Formula & Space group & System & Theory & Computed band gap [eV] & observed \\
\hline
cubic ordered AgBr$_{0.75}$Cl$_{0.25}$ & Pm$\bar{3}$m, No. 221 & - & B3LYP & 2.34 & - \\
alpha-MgCl$_{2}$ & R$\bar{3}$m, No. 166 & freestanding sheet, 1 monolayer & HSE06@PBE & 7.45 & bulk MgCl2 (R-3m): band gap 9.2 eV \\
trigonal In$_{2}$GaSbAs$_{2}$ & P3m1, No. 156 & (11$\bar{2}$0) slab, thickness t = 4.4 Å & DFT-PBE & 1.31 & - \\
Ni & - & (0001)-oriented slab, ≈10 Å thick, Ni → Au substitution at the outermost Ni sites & DFT-PBEsol & 0.00 & - \\
WMoSe4 & Cm & - & DFT-r2SCAN & 1.05 & Mo0.5W0.5Se2 (monolayer, P63/mmc): optical gap 1.63 eV (monolayer, 12 K, photoluminescence) \\
fcc Cu & - & - & optB88-vdW & 0.00 & band gap 0 eV (a metal, no gap) \\
orthorhombic Cs$_{2}$SnBr$_{2}$I$_{4}$ & Imm2, No. 44 & - & DFT-PBE & 0.51 & Cs2SnBr2I4 (alloy, Fm-3m): optical gap 1.4 eV (film, UV-vis-NIR absorption edge) \\
B2NSb & P3m1 & - & DFT-PBE & 0.00 & - \\
alpha-MoSi$_{2}$ & I4/mmm, No. 139 & (110) slab, thickness t = 13.5 Å & DFT-r2SCAN & 0.00 & - \\
tetragonal PbSn$_{4}$Se$_{5}$ & I4/mmm, No. 139 & (110) slab, thickness t = 6.0 Å & DFT-PBEsol & 0.55 & - \\
rhombohedral ordered Na$_{0.5}$Li$_{0.5}$Ta$_{0.5}$Nb$_{0.5}$O$_{3}$ & R3, No. 146 & - & DFT-PBE & 4.27 & - \\
monoclinic ordered Ga$_{0.25}$In$_{0.75}$N & Cm, No. 8 & - & DFT-PBE & 0.00 & - \\